With DFT (PBE), we obtain for SnSi2O6 (C2) an average volume per atom of 14.9 Å³/atom. Calculations on C3Ta2V (No. 139) with PET-OMat-S (machine-learned potential) yield an average volume per atom of 10.6 Å³/atom. With rev-vdW-DF2, we obtain for WReS4 (P21/m) (at 2 GPa) an average volume per atom of 17.6 Å³/atom. With AM05, we obtain for O8W3 (No. 65) (+1.5% biaxial strain in the (001) plane) an average volume per atom of 11.7 Å³/atom. With DFT (PBEsol), we obtain for BaHf2O6Sr (No. 123) (-0.5% biaxial strain in the (001) plane) an average volume per atom of 14.0 Å³/atom. Calculations on HfZrO4 (Pmmn) (-0.8% uniaxial strain along [001]) with PET-OMat-S (machine-learned potential) yield an average volume per atom of 11.3 Å³/atom. With DFT (PBE), we obtain for Ga2N4NbTa (No. 187) an average volume per atom of 10.2 Å³/atom. Calculations on HfO5W (No. 6) with DFT (PBEsol) yield an average volume per atom of 13.6 Å³/atom. With DFT (PBE), we obtain for In2NSb (R3m) an average volume per atom of 24.8 Å³/atom. With GFN1-xTB (tight binding), we obtain for Co3Ni2Si10 (No. 166) an average volume per atom of 14.1 Å³/atom. With PBE+D4, we obtain for ordered Ga0.5Al0.5 (No. 166) (-3% biaxial strain in the (0001) plane) (remark: doubtful: the k-mesh, or the interpolation on it, may be too coarse) an average volume per atom of 16.4 Å³/atom. Calculations on K4SnTe4 (P-43m) with SevenNet-0 (machine-learned potential) yield an average volume per atom of 43.8 Å³/atom. With SevenNet-0 (machine-learned potential), we obtain for ScBSb2 (Amm2) an average volume per atom of 21.5 Å³/atom. With PBE+D3(BJ), we obtain for wurtzite OZn (No. 186) an average volume per atom of 12.2 Å³/atom. In experiments on it, the volume is 11.80 Å³/atom (diffraction). Calculations on LaMn2Si2 (I4/mmm) (+1.5% uniaxial strain along [110]) with MACE-MPA-0 (machine-learned potential) yield an average volume per atom of 17.5 Å³/atom. When unstrained LaMn2Si2 (I4/mmm) is measured, the volume is 17.96 Å³/atom (diffraction). With rigid-ion Morse (force field), we obtain for ordered Ge0.5Si0.5O2 (No. 5) (+1.5% uniaxial strain along [001]) an average volume per atom of 19.2 Å³/atom. With PBE+D3(BJ), we obtain for In2Se4Zn (No. 40) an average volume per atom of 27.1 Å³/atom. When In2Se4Zn (I-4) is measured, the volume is 26.60 Å³/atom (diffraction). Calculations on CdLi2O4Si (No. 12) with DFT (PBEsol) yield an average volume per atom of 9.7 Å³/atom. In the lab, CdLi2O4Si (Pnma) shows a volume of 11.11 Å³/atom (diffraction). With Tersoff (force field), we obtain for 24R-CSi (at 8 GPa) an average volume per atom of 9.8 Å³/atom. As measured, CSi (24-layer polytype, R3m) at ambient pressure has a volume of 10.37 Å³/atom (diffraction). With DFT (PBEsol), we obtain for GeIn (No. 221) an average volume per atom of 21.8 Å³/atom. With DFT (PBE), we obtain for KS2Y (No. 166) (at 2 GPa) an average volume per atom of 25.0 Å³/atom. In experiments on KS2Y (R-3m) at ambient pressure, the volume is 25.54 Å³/atom (293 K, diffraction). With r2SCAN meta-GGA, we obtain for Pb2SeSnTe2 (No. 8) (-2.25% biaxial strain in the (100) plane) an average volume per atom of 31.8 Å³/atom. With GFN1-xTB (tight binding), we obtain for Ge7Si4Sn (No. 156) an average volume per atom of 24.1 Å³/atom. Calculations on PtRu3 (No. 25) with r2SCAN meta-GGA yield an average volume per atom of 13.9 Å³/atom.